Benchmark for 2H-LaBr2

### Lattice constant c
| source | value | notes |
|---|---|---|
| PBE+D3(BJ) | 13.68 Å | calculated |
| expt. | 13.9 Å | diffraction |

### Volume
| source | value | notes |
|---|---|---|
| LDA | 31.3 Å³/atom | calculated |
| PBE+D3(BJ) | 32.82 Å³/atom | calculated |
| r²SCAN+rVV10 | 33.52 Å³/atom | calculated |
| r²SCAN+D4 | 34.46 Å³/atom | calculated |
| expt. | 33.71 Å³/atom | diffraction |

### Lattice constant a
| source | value | notes |
|---|---|---|
| PBE+D3(BJ) | 4.075 Å | calculated |
| expt. | 4.099 Å | diffraction |